Computed values

When Heusler MnPd2Sn is calculated with LDA, the formation energy from the elements is -0.27 eV per atom.
When alpha-Sm (No. 166) is calculated with revPBE, the longitudinal sound velocity is 2.99 km/s, the S-wave velocity V_S is 1.76 km/s and the Debye temperature is 177 K. Experimentally, it has a longitudinal speed of sound of 2.875 km/s (293 K), a transverse speed of sound of 1.64 km/s and a Debye temperature of 169 K (calorimetric).
When Bi3ClO4 (No. 15) (on the r2SCAN structure) is calculated with r2SCANh, the computed smallest direct gap is 3.69 eV.
When cotunnite-type Br2Pb (No. 62) is calculated with HSE, the computed band-gap energy is 3.47 eV. In experiments on it, the optical gap is 3.97 eV (8 K, polarized reflectance).
We ran PBEsol-1/2 on zinc-blende GaP (F-43m) (on the r2SCAN structure) and found that its computed band-gap energy is 2.66 eV. Experimentally, it has a band gap of 2.24 eV (300 K).
We ran r2SCAN+rVV10 on C15 ZrMo2 (Fd-3m) and found that its atomization energy per atom is 6.12 eV per atom.
We ran B3LYP on jadarite (B3HLiNaO8Si) and found that its computed smallest direct gap is 7.31 eV.
We ran vdW-DF2 on In4Te3 (No. 58) and found that its lattice parameter a is 13.647 Å, its b-axis length is 17.057 Å and its c is 4.658 Å. When it is measured, a = 12.749 Å (single crystal, single-crystal X-ray diffraction, on the paper's own axes).
When hcp Hf is calculated with r2SCAN+D3, the shear modulus (isotropic average) is 63.1 GPa, the Young's modulus of a randomly oriented polycrystal is 159 GPa, the isotropic Poisson's ratio is 0.264, the elastic stiffness coefficient c11 is 196 GPa, the elastic stiffness coefficient c12 is 73.5 GPa and the elastic stiffness coefficient c13 is 66.5 GPa. Experimentally, Hf (P63/mmc) has a shear modulus of 56 GPa (hcp), a Young's modulus of 137 GPa (alpha, hcp, 293 K), a Poisson's ratio of 0.26 (hcp), a C11 of 185.9 GPa (hcp, single crystal, 173 K, contains 4.1 mass% Zr), a C12 of 77.2 GPa (single crystal, 300 K) and a C13 of 66.1 GPa (single crystal, 298 K).
We ran r2SCANh on K2O4S (No. 62) (remark: without LO-TO splitting) and found that its top zone-centre optical mode is 1186 1/cm. When it is measured, the highest zone-centre phonon is 1146 cm⁻¹ (powder, Raman).
We ran RPA on wolframite InO4Ta (on the r2SCAN structure) and found that its bulk elastic modulus is 202 GPa. Measurements on it find a bulk modulus of 179 GPa (wolframite).
When zircon-type NdO4V is calculated with vdW-DF-cx, the volume is 14.4 A^3/atom. In experiments on it, the volume is 14.39 Å³/atom (diffraction).
We ran revPBE+D3 on CeVO4 (I41/amd) and found that its Ce spin moment is 0.72 μ_B.
We ran PBE+D3 on MoBr3 (Pmmn) and found that its Mo spin moment is 1.55 μ_B.
We ran GLLB-SC on Rb3Nb2AsSe11 (Cc) (on the r2SCAN+rVV10 structure) and found that its computed smallest direct gap is 2.23 eV.
When C15 Fe2Gd (No. 227) is calculated with PBE+D3, the net magnetization is 1.34 μB per atom. As measured, Fe2Gd (Fd-3m) has a saturation moment per atom of 1.2 μB (C15 Laves (MgCu2 type)).
When chalcopyrite CuGaSe2 is calculated with GGA-PBE, the lattice parameter a is 5.678 Å and the c is 11.265 Å. In the lab, it shows a = 5.614 Å.
We ran vdW-DF3-opt2 on H2O2Sr (No. 62) and found that its volume is 11.5 A^3/atom.
When scheelite-type CaMoO4 is calculated with MS2, the formation energy from the elements is -2.59 eV per atom. In experiments on it, the formation enthalpy is -1541.4 kJ/mol, or -2.6626 eV/atom (single crystal, 298 K).
When AgAuTe4 (No. 13) is calculated with r²SCAN, the elastic stiffness coefficient c33 is 76.2 GPa, the elastic stiffness coefficient c44 is 14.9 GPa and the elastic stiffness coefficient c66 is 23.1 GPa.
When demicheleite-(Br) (BiBrS) (No. 62) is calculated with r2SCAN0, the formation energy from the elements is -0.63 eV per atom. Experimentally, it has a formation enthalpy of -168.2 kJ/mol (powder, 298 K, decomposition pressure measurements).
We ran OFR2, Reuss's bound, as under hydrostatic pressure on Ca2N (No. 166) and found that its bulk elastic modulus is 35 GPa. As measured, it has a bulk modulus of 45 GPa (synchrotron powder XRD in a diamond-anvil cell at room temperature).
When W5B21 (P63/m) is calculated with vdW-DF-cx, the bulk elastic modulus is 287 GPa.
We ran r²SCAN on EuGe3Ir (No. 107) and found that its Eu spin moment is 6.75 μ_B.